First-principles data

Sb3NTe3 (space group P-62m); PBE (remark: without LO-TO splitting); highest Γ-point phonon frequency: 614 1/cm
SrH4As2O8 (space group P-1); SevenNet-0 (machine-learned potential) (remark: without LO-TO splitting); highest Γ-point phonon frequency: 3279 1/cm
CsCl-type CsF (space group Pm-3m); MACE-MPA-0 (machine-learned potential) (remark: without LO-TO splitting); highest Γ-point phonon frequency: 64 1/cm; vs experiment: CsF (Fm-3m): highest zone-centre phonon = 127 cm⁻¹ (film, far-infrared transmission)
orthorhombic ZrMoSi4 (space group F222, orthorhombic); MACE-MPA-0 (machine-learned potential) (remark: without LO-TO splitting); highest Γ-point phonon frequency: 369 1/cm
orthorhombic MgAg2 (space group Cmcm, orthorhombic), P = 12 GPa; WC (remark: doubtful: it relaxed to a cell whose proportions differ from the given one's by over 8%; without LO-TO splitting); highest Γ-point phonon frequency: 333 1/cm
α-quartz silicon(IV) oxide, (0001)-plane biaxial strain: -3%, cell clamped out of plane; non-SCC DFTB (tight binding) (remark: without LO-TO splitting); highest Γ-point phonon frequency: 1166 1/cm; vs experiment: unstrained SiO2 (P3221): highest zone-centre phonon = 1157 cm⁻¹ (1.5 K, infrared reflectivity fit)
trigonal CdHgZnS3 (space group P3m1, trigonal); PBE (remark: without LO-TO splitting); highest Γ-point phonon frequency: 306 1/cm
tetragonal Na2SrPbS4 (space group I-42m, tetragonal); PET-MAD-S 1.6 (machine-learned potential) (remark: without LO-TO splitting); highest Γ-point phonon frequency: 306 1/cm
WZ aluminium arsenide; LAK (remark: without LO-TO splitting); highest Γ-point phonon frequency: 369 1/cm; vs experiment: AlAs (zinc blende, F-43m): highest zone-centre phonon = 363 cm⁻¹ (Raman)
monoclinic ordered Ge0.125Si0.875 (space group Pm, monoclinic), -2.4% strain applied along the [001] axis; PET-MAD-S 1.6 (machine-learned potential) (remark: without LO-TO splitting); highest Γ-point phonon frequency: 509 1/cm
cubic CoPt (space group Pm-3m, cubic); MACE-MPA-0 (machine-learned potential) (remark: without LO-TO splitting); highest Γ-point phonon frequency: 173 1/cm
tetragonal HfSi5N8 (space group I-4, tetragonal); LDA (remark: without LO-TO splitting); highest Γ-point phonon frequency: 974 1/cm
orthorhombic ZrTiN2Br2 (space group Pmm2, orthorhombic); PET-OMAD-S+D3(BJ) (machine-learned potential) (remark: without LO-TO splitting); highest Γ-point phonon frequency: 682 1/cm
Sc3InAlN5 (space group R3m); PET-OMat-S (machine-learned potential) (remark: without LO-TO splitting); highest Γ-point phonon frequency: 665 1/cm
rhombohedral ordered Ga0.5Al0.5Sb (space group R3m, rhombohedral), -0.75% strain applied along the [0001] axis; PBEsol (remark: without LO-TO splitting); highest Γ-point phonon frequency: 320 1/cm
tetragonal CoCuAl2 (space group P4/mmm, tetragonal); MACE-MPA-0 (machine-learned potential) (remark: without LO-TO splitting); highest Γ-point phonon frequency: 341 1/cm
orthorhombic Sr2CaF6 (space group Immm, orthorhombic); SevenNet-l3i5 (machine-learned potential) (remark: without LO-TO splitting); highest Γ-point phonon frequency: 336 1/cm
trigonal yttrium monoaluminate (YAlO3) (space group P3m1, trigonal); SevenNet-l3i5 (machine-learned potential) (remark: without LO-TO splitting); highest Γ-point phonon frequency: 744 1/cm
tetragonal AuZr2 (space group I4/mmm, tetragonal); PBE (remark: without LO-TO splitting); highest Γ-point phonon frequency: 210 1/cm
orthorhombic CuAlF4 (space group Cmmm, orthorhombic), P = 0.5 GPa; PBE+D3(BJ) (remark: without LO-TO splitting); highest Γ-point phonon frequency: 641 1/cm
trigonal TiSiC2 (space group P3m1, trigonal); PET-OMat-S+D3(BJ) (machine-learned potential) (remark: without LO-TO splitting); highest Γ-point phonon frequency: 845 1/cm
YCoGa5 (space group P4/mmm); PET-MAD-S 1.6 (machine-learned potential) (remark: without LO-TO splitting); highest Γ-point phonon frequency: 249 1/cm
tetragonal CoNiAl2 (space group P4/mmm, tetragonal), +2.4% isotropic strain within the (100) plane; EAM (force field) (remark: without LO-TO splitting); highest Γ-point phonon frequency: 341 1/cm
Zn2NBr (space group P3m1); PBE+D3(BJ) (remark: without LO-TO splitting); highest Γ-point phonon frequency: 585 1/cm